Computed values

According to HSE06, CoAs2O6 (space group P-31m) (remark: without scattering by spins) has a lattice thermal conductivity along a at 300 K by the Boltzmann equation in HSE06 of 23.48 W/(m K), a lattice thermal conductivity along b at 300 K by the Boltzmann equation in HSE06 of 23.48 W/(m K), a lattice thermal conductivity along c at 300 K by the Boltzmann equation in HSE06 of 10.69 W/(m K), a mean lattice thermal conductivity with one isotope of each element at 300 K by the Boltzmann equation in HSE06 of 19.24 W/(m K) and a lattice thermal conductivity in its best direction at 300 K by the Boltzmann equation in HSE06 of 23.48 W/(m K).

At the r2SCAN level, the (0001) surface of Sc6MoO12 (space group R-3) shows a surface energy of 0.83 J/m².

At the r2SCAN, for the best-conducting or the mean polarisation level, hexagonal Sc₃P₂Te (space group P6₃/mmc, hexagonal) shows a photon energy at which transitions between bands give an ε2 of 1 for the best-conducting or the mean polarisation of 0.69 eV.

According to r2SCAN, tetragonal ordered HgSn₀.₅Si₀.₅P₂ (space group I4̄, tetragonal) has a shear modulus of 37 GPa and a Young's modulus of 96 GPa.

At the r2SCAN+rVV10 level, CsAlCl4 (space group Pnma) shows an energy of formation of -2.14 eV per atom.

According to the Bethe-Salpeter equation for an X-ray absorption spectrum (on r2SCAN's bands), orthorhombic AgCu₂PS₄ (space group Pmn2₁, orthorhombic) has a cross-section at the first peak of the P K edge by the Bethe-Salpeter equation of 0.99 Mb.

According to HSE06, Sr5Nb4O15 (space group P-3c1) has a calculated band gap of 4.40 eV. Experimentally, it has a band gap of 4.04 eV (powder, diffuse reflectance onset).

At the GW (G0W0@HSE06) level, rhombohedral CuGeAsS (space group R3m, rhombohedral) (start: HSE06) shows a calculated band gap of 0.07 eV.

At the Boltzmann equation in PET-MAD, on a structure that the potential relaxed and DFT didn't level, InAl3P4 (space group P-43m) (temperature: 300, grain: 20) shows a mean lattice thermal conductivity in grains of 20 nm at 300 K by the Boltzmann equation in a learned potential of 6.45 W/(m K).

According to r2SCAN+rVV10, rock-salt LaTe has a density of 6.56 g/cm³, an energy above competing phases of -109 meV/atom, a cohesive energy of 5.21 eV/atom and a states at Fermi level of 0.69 per eV per atom. Experiment gives it a density of 6.68 g/cm³ (cubic, theoretical density).

According to r2SCAN+U, the (121) face of orthorhombic GdCrO₃ has a surface energy of 1.65 J/m².

At the r2SCAN level, orthorhombic ZnGa₂GeN₄ (space group Pmn2₁, orthorhombic) shows a volume of 11.4 Å³ per atom.

According to r2SCAN, CrB-type LaGa has a volume of 28.0 Å³ per atom.

According to anisotropic Eliashberg theory in r2SCAN, Heusler Cu2ZrAl (space group Fm-3m) has a superconducting temperature by anisotropic Eliashberg theory in r2SCAN of 0.1 K.

At the r2SCAN+rVV10 level, the (102) face of tetragonal ZnSnBi₂ (space group I4̄2d, tetragonal) shows a surface energy of 0.55 J/m².

According to r2SCAN+U+rVV10, monoclinic Ag₂CuCoO₄ (space group P2/m, monoclinic) (ISPIN = 1) has a density of 7.42 g/cm³ and a states at Fermi level of 0.374 per eV per atom.

According to r2SCAN, rhombohedral Al₆WO₁₂ (space group R3̄, rhombohedral) has a volume of 9.1 Å³ per atom.

According to derived from displacements and Berry phases for the dielectric response (r2SCAN+U), triclinic ZnNi₉O₁₀ (space group P1̄, triclinic) has a lowest polar vibration of 165 cm⁻¹.

According to r2SCAN+rVV10, rhombohedral NdBrF₂ (space group R3̄m, rhombohedral) has a bulk modulus of 45 GPa.

According to r2SCAN+rVV10, tetragonal ordered MgTe₀.₇₅S₀.₂₅ (space group P4̄m2, tetragonal) has a net moment of 0.00 μB per atom.

According to r2SCAN, monoclinic Pd₅Au₂ (space group C2/m, monoclinic) has a volume of 15.7 Å³ per atom.

According to r2SCAN, orthorhombic SrPd (space group Cmcm, orthorhombic) has a shear modulus of 20 GPa and a Young's modulus of 53 GPa.

According to TASK, ruarsite (RuAsS) (space group P2₁/c, monoclinic) has a calculated excess of the least direct gap over the band gap in TASK of 0.33 eV.

At the HSE06 level, orthorhombic Ag₂GeS₃ (space group Cmc2₁, orthorhombic) shows an energy of formation of -0.31 eV per atom. As measured, Ag2GeS3 (Cmc21) has a formation enthalpy of -198 kJ/mol (298 K, EMF).